Calculated properties

Within a Pourbaix diagram (r2SCAN, with tabulated energies of ions and oxides), LiPtAl2 [Fm-3m, no. 225] (pH: 7) is found to have an energy above the Pourbaix hull at pH = 7 and E = 1.23 V of 4.52 eV/atom, a mole fraction of constituent elements other than O and H leached or evolved as gas at 1.23 V, pH 7 of 25 % and a PBR based on oxygen-containing solid products (pH 7, 1.23 V) of 2.3.
CaPtGe [Pnma, no. 62] (pH: 7) was studied in a Pourbaix diagram (r2SCAN, with tabulated energies of ions and oxides), where its energy above the Pourbaix hull at pH = 7 and E = 1.23 V equals 3.72 eV/atom, its mole fraction of constituent elements other than O and H leached or evolved as gas at 1.23 V, pH 7 equals 67 % and its PBR based on oxygen-containing solid products (pH 7, 1.23 V) equals 0.5.